First-principles data

With LDA, we obtain for ordered Zn0.5Hg0.5Se (space group P-4m2) a V/N of 24.7 Å^3/atom.
Calculations on magnesium germanium nitride (space group P3m1) (+1% biaxial strain in the (0001) plane) with PET-OMAD-S (machine-learned potential) yield a V/N of 12.2 Å^3/atom.
With r2SCAN, we obtain for ordered Zr0.5Ti0.5N (space group P4/mmm) (at 3 GPa) a V/N of 10.8 Å^3/atom.
With GFN1-xTB (tight binding), we obtain for HfTi3O8 (space group Cmmm) (-0.75% biaxial strain in the (010) plane) a V/N of 9.6 Å^3/atom.
Calculations on GdPt4In (space group F-43m) (+0.75% biaxial strain in the (001) plane) with PBEsol yield a V/N of 18.1 Å^3/atom.
With PBE, we obtain for MgAgAs-type SnAuSc (-1.5% uniaxial strain along [001]) a V/N of 22.9 Å^3/atom. Experiment gives unstrained SnAuSc (F-43m) a volume of 22.04 Å³/atom (diffraction).
With AM05, we obtain for B27 iron monoboride (spins alternating (010) planes) a V/N of 7.7 Å^3/atom. In the lab, FeB (Pnma) shows a volume of 8.23 Å³/atom (300 K, diffraction).
Calculations on AlMg (space group R-3m) with PBE yield a V/N of 19.5 Å^3/atom.
With PBEsol, we obtain for ordered AlP0.25As0.75 (space group Pmm2) (-0.8% biaxial strain in the (001) plane) a V/N of 22.1 Å^3/atom.
With MACE-MPA-0 (machine-learned potential), we obtain for SnRuSr2O6 (space group I4/m) a V/N of 13.2 Å^3/atom.
Calculations on InGa2Sb2As (space group P3m1) (at 6 GPa) with PBEsol yield a V/N of 26.0 Å^3/atom.
Calculations on Zr2HfN3 (space group P-6m2) (+0.5% biaxial strain in the (0001) plane) with PBEsol yield a V/N of 11.7 Å^3/atom.
With r2SCAN, we obtain for SnPbSi4Ge6 (space group Pm) (-1.5% biaxial strain in the (010) plane) a V/N of 23.4 Å^3/atom.
Calculations on MoZr2HfC2N2 (space group Cm) (+2.25% biaxial strain in the (001) plane) with MACE-MPA-0 (machine-learned potential) yield a V/N of 12.5 Å^3/atom.
With PBE, we obtain for AlCu (space group P-1) (+1% uniaxial strain along [001]) a V/N of 14.2 Å^3/atom. Measurements on unstrained AlCu (C2/m) find a volume of 14.03 Å³/atom (diffraction).
Calculations on Pt2FeCo (space group P4/mmm) with PBEsol (remark: not the ground state) yield a V/N of 13.0 Å^3/atom.
With PBE+D3(BJ), we obtain for Na5AsF2 (space group P4/mmm) (at 12 GPa) a V/N of 15.0 Å^3/atom.
Calculations on rock-salt strontium oxide (space group Fm-3m) with PBEsol yield a V/N of 16.9 Å^3/atom. Experiment gives it a volume of 17.19 Å³/atom (298 K, diffraction).
With rev-vdW-DF2, we obtain for Mo4Se5S3 (space group Cm) (+1% uniaxial strain along [010]) a V/N of 19.7 Å^3/atom.
With optB88-vdW, we obtain for CoFeMn2 (space group P4/mmm) a V/N of 11.3 Å^3/atom.
With MACE-MPA-0 (machine-learned potential), we obtain for NiCu5 (space group P-6m2) a V/N of 11.8 Å^3/atom.
With PBEsol, we obtain for NbNaN2 (space group R-3m) (+2% biaxial strain in the (0001) plane) a V/N of 12.1 Å^3/atom.
Calculations on SbTiNbO6 (space group P-1) (+1% biaxial strain in the (001) plane) with PBEsol yield a V/N of 12.3 Å^3/atom.
Calculations on RbSbF6 (space group R-3) (+1.2% biaxial strain in the (10-10) plane) with AM05 yield a V/N of 18.1 Å^3/atom.